Calculated properties

crystal, space group, case, observed, method, remark, result
Pb₈S₅Se₃, Cm, "Cm ordering, 42% unlike pairs", -, r2SCAN, -, enthalpy of formation -0.67 eV/atom
C₇H₆IN₃O₄S₂, P1, -, -, r2SCAN+D3(BJ)-ATM, -, atomic volume 11.8 Å^3/atom
RuAuF₆, P3̄1c, -, -, r2SCAN+D3(BJ), -, largest on-site spin moment 1.708 μ_B
MnCu2Ga, Fm-3m, started as I4/mmm, -, r2SCAN, -, ρ 8.059 g/cm3; nearest-neighbor distance averaged over all atoms 2.563 angstrom; unit-cell parameter a 5.920 angstrom; shortest Cu nearest-neighbor distance 2.563 angstrom
CoCu, R3̄m, -, -, PET-OMat-S (machine-learned potential), -, atomic volume 11.3 Å^3/atom
PbGeSi₄N₈, I4̄, shear strain of +1.5% between the [100] and [001] directions, -, r2SCAN, -, electron effective mass 0.43 m_0
TiAlMo₁₂, P2/m, at 3 GPa, -, PBEsol, -, atomic volume 15.1 Å^3/atom
La₂Pt₈P, Amm2, -, -, PET-OMAD-S (machine-learned potential), -, atomic volume 18.3 Å^3/atom
FeBi2, I4/mcm, spins parallel, -, rev-vdW-DF2, -, DOS near E_F (about ±0.4 eV) 0.944 states/eV per atom; spin polarisation near the Fermi level -62.87 %; largest on-site spin moment 2.394 μ_B
BaLuTe₂F, P4/mmm, -, -, LDA, -, incompressibility 58 GPa
NiAu2, Cmmm, Cmmm order, -, EAM (force field), doubtful: it relaxed to a cell whose proportions differ from the given one's by over 8%, incompressibility 157 GPa
Ba₂Au₄Zn₃Ga, P4̄m2, +3% biaxial strain parallel to (001), -, r2SCAN, -, atomic volume 23.3 Å^3/atom
LuRu₂GaC, Cmcm, -, -, PET-OMat-S (machine-learned potential), -, incompressibility 153 GPa
Y₆HgIn₅, Cmmm, -, -, PBEsol, -, atomic volume 25.3 Å^3/atom
rhombohedral LaGaO3, R-3c, -, volume = 11.91 Å³/atom (diffraction), SevenNet-l3i5 (machine-learned potential), -, atomic volume 12.2 Å^3/atom
Y4SeTe5, C2/m, on the lattice of Y4STe5, -, optB88-vdW, -, DOS near E_F (about ±0.2 eV) 0.181 states/eV per atom
C₂H₅F₆N₂As, P2₁/c, -, -, PET-MAD-S 1.6+D3(BJ) (machine-learned potential), -, min. optical phonon freq. at Γ (imag. as negative) 34.04 1/cm
Nb2Co2SiGe, P-4m2, -1.2% uniaxial strain along [001], -, HSE06, -, calculated bandgap 1.62 eV
Ga₃Al₃P₄N₂, P3m1, -1.2% biaxial strain parallel to (112̄0), -, HSE06, -, atomic volume 16.6 Å^3/atom
B₄NP₂As, P3m1, at 2.5 GPa, -, r2SCAN, -, atomic volume 10.6 Å^3/atom
Ag₂Al, Cmmm, -1% strain applied along the [010] axis, -, EAM (force field), doubtful: it relaxed to a cell whose proportions differ from the given one's by over 8%, total energy per atom referenced to zero strain 0.291 meV per atom; uniaxial stress σ (positive in tension) -0.557 GPa
VPtTe₄, P2/m, -, -, r2SCAN+rVV10, doubtful: it includes the strain energy of another functional's geometry, enthalpy of formation -0.40 eV/atom
CrRh₃, Pm3̄m, +2% biaxial strain parallel to (001), -, PBEsol, -, DOS near E_F (about ±0.2 eV) 0.955 states/eV per atom; mean magnitude of the group velocity on the Fermi surface 4.801 10⁵ m/s; spin polarisation near the Fermi level 37.77 %; largest on-site spin moment 1.769 μ_B; magnetocrystalline anisotropy per atom (positive favours an easy axis over an easy plane) -0.011 meV per atom; E_MCA/V (easy axis positive) -0.130 MJ/m³
Bi6S2Te7, C2/m, -4.5% biaxial strain in the (100) plane, -, LDA, -, calculated bandgap 0.55 eV
CaFePtSi₂, I4̄m2, -, -, SevenNet-l3i5 (machine-learned potential), -, Hill-averaged shear modulus G_H 47.45 GPa; Young's modulus (Voigt–Reuss–Hill average) 125.0 GPa; elastic modulus C11 173.5 GPa; elastic modulus C12 76.87 GPa; elastic modulus C13 87.33 GPa; elastic modulus C33 180.0 GPa
AlAsSe, P2₁/m, -, -, r2SCAN+D3(BJ), -, enthalpy of formation -0.61 eV/atom
NbCo6Ni5, Cmmm, -, -, PBEsol, -, net magnetization 0.82 μB/atom
GaTaO4, P-421m, -, -, PBEsol, -, atomic volume 10.9 Å^3/atom
Ti₂Ir₂In, P4/mbm, -, -, PBEsol, -, DOS near E_F (about ±0.2 eV) 0.672 states/eV per atom
NiTaNb2W4, C2/m, -, -, PET-OMat-S (machine-learned potential), -, Hill-averaged shear modulus G_H 75.19 GPa; Young's modulus (Voigt–Reuss–Hill average) 203.6 GPa; Poisson's ratio from the Hill-averaged bulk and shear moduli 0.354; longitudinal acoustic velocity (polycrystalline average) 4.749 km/s; isotropic aggregate V_S 2.259 km/s; elastic-constant Debye temperature T_D 298.1 K
MoO₃, P6/mmm, -, "MoO3 (alpha, orthorhombic layered, Pnma): highest zone-centre phonon = 992 cm⁻¹ (300 K, micro-Raman)", PBEsol, without LO-TO splitting, ω_max(Γ) 770 1/cm
C₈H₂₈F₁₀N₄O₂Ti₂, P2₁/c, at 2.5 GPa, -, PBEsol+SOC, not the ground state; doubtful, net magnetization 0.00 μB/atom